At the HSE06 level, Mn2PtPdNi2 [P4/mmm] (at 2 GPa) shows an electronic DOS in a window of about ±0.2 eV centered on the Fermi energy of 0.334 states/eV per atom, a degree of spin polarisation around EF of -34.96 % and a maximum atom-resolved spin moment of 4.085 μB.
According to r2SCAN, Fe1 Pd2 Pt1 [No. 156] (all spins aligned parallel) has an electronic DOS in a window of about ±0.4 eV centered on the Fermi energy of 0.811 states/eV per atom, a degree of spin polarisation around EF of -21.66 % and a maximum atom-resolved spin moment of 3.160 μB.
According to PET-OMat-S (machine-learned potential), Ni1 Y1 [No. 194] has a cell volume per atom of 20.9 Å^3/atom. In the lab, Ni1 Y1 (Pnma) shows a volume of 20.34 Å³/atom (diffraction).
According to PBEsol, K2 Mn1 S2 [No. 72] (uniaxially strained by +1.5% along [100]) has a magnetization M of 1.00 μB/atom.
According to BEEF-vdW, Au2 Ba1 S3 Se1 Si1 [No. 1] (P1-ordered, unlike-pair fraction 40%) (remark: doubtful: it includes the strain energy of another functional's geometry) has a formation energy of -0.89 eV/atom.
At the WC level, Cd1 Hf1 N2 [No. 141] shows an incompressibility of 192 GPa.
According to WC, Hf1 O4 Si1 [No. 65] has an electron effective mass of 0.52 mₑ.
According to optB88-vdW, Sb4 Se3 [No. 166] has an electronic DOS in a window of about ±0.4 eV centered on the Fermi energy of 0.108 states/eV per atom.
At the HSE06 level, LiVOsSn [F-43m] shows an electron effective mass of 0.63 mₑ.
At the MACE-MPA-0 (machine-learned potential) level, Bi3 K1 Mg4 [No. 166] shows a wavenumber of the lowest-lying optical phonon at the Brillouin zone centre (negative if imaginary) of 29.69 cm-1.
At the optB88-vdW level, ordered PbS0.25Se0.5Te0.25 [No. 121] (remark: doubtful: it includes the strain energy of another functional's geometry) shows a formation energy of -0.32 eV/atom.
According to LDA+SOC, Ga6 Pd1 [No. 123] has an electronic DOS in a window of about ±0.2 eV centered on the Fermi energy of 0.328 states/eV per atom.